## NaCl-type strontium sulfide, ε_[111] = +1.2%, uniaxial
optB88-vdW results
volume per atom: 27.9 Å³/atom
observed: unstrained SrS (Fm-3m): volume 27.27 Å³/atom (diffraction)

## Rb2PtC2 (space group P-3m1)
PET-OMat-S (machine-learned potential) results
volume per atom: 27.1 Å³/atom
observed: volume 26.08 Å³/atom (diffraction)

## B1 tantalum carbide
DFT-PBEsol results
volume per atom: 11.0 Å³/atom
observed: volume 11.04 Å³/atom (diffraction)

## antiperovskite La3InN (space group Pm-3m)
optB88-vdW results
volume per atom: 27.6 Å³/atom
observed: volume 26.96 Å³/atom (diffraction)